{"formula": "PbTi₂O₅", "sg": "Pmmn, orthorhombic", "case": "at a pressure of 6 GPa", "xc": "optB88-vdW", "V/N [Å³/atom]": 12}
{"formula": "Mg₂BeHgTe₄", "sg": "P4̄2m, tetragonal", "xc": "SCAN+rVV10", "V/N [Å³/atom]": 30}
{"formula": "ordered Ca₂NCl₀.₅I₀.₅", "sg": "R3̄m, rhombohedral", "xc": "PET-OMat-S (machine-learned potential)", "V/N [Å³/atom]": 21}
{"formula": "YNi₄In", "sg": "F4̄3m, cubic", "xc": "r2SCAN+rVV10", "V/N [Å³/atom]": 14}
{"formula": "SrPbCl₄", "sg": "P4/mmm, tetragonal", "xc": "AM05", "V/N [Å³/atom]": 28}
{"formula": "BiSbSe₃", "sg": "Pmn2₁, orthorhombic", "xc": "DFT (LDA)", "V/N [Å³/atom]": 27}
{"formula": "V₂Mo", "sg": "Fmmm, orthorhombic", "xc": "PET-OMat-S (machine-learned potential)", "V/N [Å³/atom]": 14}
{"formula": "YSeF", "sg": "C2/m, monoclinic", "xc": "PET-MAD-S 1.6 (machine-learned potential)", "V/N [Å³/atom]": 21, "experiment": "YSeF (Pnma): volume 21.28 Å³/atom (diffraction)"}
{"formula": "Sc₅SbBi₄", "sg": "Immm, orthorhombic", "xc": "PET-OMAD-S (machine-learned potential)", "V/N [Å³/atom]": 26}
{"formula": "Ti₆AgSb₂", "sg": "P6̄2m, hexagonal", "xc": "LAK", "V/N [Å³/atom]": 19}
{"formula": "Zn₃In₂O₆", "sg": "R3m, rhombohedral", "xc": "DFT-PBEsol", "V/N [Å³/atom]": 13}
{"formula": "Ru3Al5", "sg": "P2/m", "xc": "hybrid DFT (HSE06)", "V/N [Å³/atom]": 15}
{"formula": "Hf₂Pd₃Ag", "sg": "P4mm, tetragonal", "xc": "BEEF-vdW", "V/N [Å³/atom]": 18}
{"formula": "Sn2Te5", "sg": "C2/m", "xc": "DFT-PBEsol", "V/N [Å³/atom]": 33}
{"formula": "Fe₄Ga₃", "sg": "I4/mmm, tetragonal", "xc": "hybrid DFT (HSE06)", "V/N [Å³/atom]": 14}
{"formula": "BeCdGe₂Sb₄", "sg": "I4̄, tetragonal", "xc": "hybrid DFT (HSE06)", "V/N [Å³/atom]": 28}
{"formula": "MgCd2S3", "sg": "P-3m1", "xc": "PET-OMAD-S (machine-learned potential)", "V/N [Å³/atom]": 19}
{"formula": "Ca₂HgGe", "sg": "Fm3̄m, cubic", "xc": "HISS+SOC", "V/N [Å³/atom]": 26}
{"formula": "Ca₃Zn₂Ga", "sg": "P4/mmm, tetragonal", "case": "(100)-plane biaxial strain: -1%", "xc": "DFT (r2SCAN)", "V/N [Å³/atom]": 24}
{"formula": "ordered Fe₃Sn₀.₅Ge₀.₅", "sg": "P4/mmm, tetragonal", "xc": "hybrid DFT (HSE06)", "V/N [Å³/atom]": 14}
{"formula": "ordered CdS₀.₂₅Se₀.₇₅", "sg": "R3m, rhombohedral", "case": "(0001)-plane biaxial strain: +2%", "xc": "r2SCAN+D3(BJ)", "V/N [Å³/atom]": 28}
{"formula": "Sb2S3", "sg": "P21/c", "case": "-1.6% biaxial strain in the (010) plane", "xc": "r2SCAN+D3(BJ)", "V/N [Å³/atom]": 25, "experiment": "unstrained Sb2S3 (Pnma): volume 24.22 Å³/atom (128 K, diffraction)"}
{"formula": "LaNiBi", "sg": "P6₃/mmc, hexagonal", "xc": "hybrid DFT (HSE06)", "V/N [Å³/atom]": 25}
{"formula": "NaTlS", "sg": "P4/nmm, tetragonal", "xc": "rev-vdW-DF2", "V/N [Å³/atom]": 25}